Calculations on stishovite (silicon(IV) oxide) [#136] with PET-OMAD-S (machine-learned potential) yield a bulk modulus B_0 of 281 GPa. Experimentally, it has a bulk modulus of 313 GPa (rutile type, single crystal, single-crystal XRD compression).
With r2SCAN, we obtain for a sheet of CrPCl a max. atomic spin moment m_s of 2.673 μB.
Calculations on a sheet of chromium diselenide with HSE06 (remark: doubtful: this k-mesh is coarse for a metal) yield a work function φ of 6.52 eV.
With r2SCAN, we obtain for HfCrFe2 [P4/mmm] (-3.6% uniaxial strain along [001]) a density of states within about 0.2 eV of the Fermi energy of 1.023 states/eV per atom, a Fermi-surface average of v_F of 2.210 10⁵ m/s, an E(ε) − E(0) of 14.36 meV/atom and a uniaxial stress (+ tensile, − compressive) of -8.967 GPa.
Calculations on YCr5Fe7 [#44] with PBE yield a magnetic moment of 0.62 μB per atom.
With PBE, we obtain for NaCaAsO4 [Pnma] a calculated density of 3.241 g/cm^3, an average nearest-neighbor distance ⟨d_NN⟩ of 1.901 Å, an a of 11.61 Å, a lattice parameter b of 6.727 Å, a c-axis lattice parameter of 5.301 Å and a mean distance between the calcium site and the 6 closest atoms of 2.393 Å. In the lab, NaCaAsO4 (Pnma) shows a = 11.486, b = 6.662, c = 5.241 Å (173 K, diffraction, on the paper's own axes).
Calculations on Cs2CdS2O6 [#166] with revPBE (remark: doubtful: it relaxed to a cell whose proportions differ from the given one's by over 8%) yield a volume of 21.4 Å3/atom.
With PBEsol, we obtain for cubic barium ruthenium trioxide (constrained to the BaFeO3 lattice) (remark: doubtful) a density of states within about 0.2 eV of the Fermi energy of 0.625 states/eV per atom and a max. atomic spin moment m_s of 0.791 μB.
With r2SCAN, we obtain for a sheet of ScBiSb2S6 (remark: doubtful) an ionization potential (IP) of 6.44 eV.
Calculations on Hf5ZrCN5 [#8] (-2.4% strain applied along the [001] axis) with r2SCAN yield a volume of 11.7 Å3/atom.
Calculations on Cs2Tl2Br3Cl3 [#42] with HSE06@PBE yield a calculated bandgap of 0.90 eV.
With PBE+D3(BJ), we obtain for HfTe2 [P-3m1] (at 2 GPa) a density of states within about 0.2 eV of the Fermi energy of 0.311 states/eV per atom, a Fermi-surface average of v_F of 5.741 10⁵ m/s, an intraband plasma frequency ω_p (isotropic average) of 3.382 eV, a basal-plane Drude plasma energy ħω_p of 3.817 eV, a ħω_p,c of 2.275 eV and a ρ × λ (directional average) of 26.79 10⁻¹⁶ Ω m².
Calculations on CeNiAs [#194] with HSE03 yield a max. atomic spin moment m_s of 0.987 μB.
With r2SCAN, we obtain for orthorhombic molybdenum hemicarbide (+1% biaxial strain parallel to (001)) a volume of 12.6 Å3/atom.
Calculations on Hf3Mo2CrN6 [P3m1] (+1% uniaxial strain along [11-20]) with SevenNet-l3i5 (machine-learned potential) (remark: not the ground state) yield a volume of 10.9 Å3/atom.
With LDA, we obtain for Pb2TiSnO6 [#123] a volume of 12.6 Å3/atom.